Measurements on Pd (Fm-3m) find a volume of 14.75 Å³/atom (diffraction). According to DFT (LDA), Pd has a volume of 14.2 Å³/atom.

According to PBE+D3, LaSbO4 (Pbcn) has a volume of 15.7 Å³/atom.

According to DFT (LDA), NiPtIr2Si4 (Pm) has a volume of 13.7 Å³/atom.

According to PET-OMat-S (machine-learned potential), ordered SnPb3Se2.5Te0.5S (Pm) has a volume of 29.9 Å³/atom.

At the r2SCAN+D3(BJ) level, ordered InSe0.5S0.5 (Cm) shows a volume of 25.4 Å³/atom.

According to PET-OMat-S (machine-learned potential), Bi3Pt2Sb (R-3) has a volume of 25.8 Å³/atom.

According to GFN1-xTB (tight binding), Si2GeC (P-4m2) has a volume of 16.3 Å³/atom.

In experiments on ZrCl4 (P2/c), the volume is 27.82 Å³/atom (diffraction). According to optB88-vdW, ZrCl4 (P2/c) has a volume of 26.9 Å³/atom.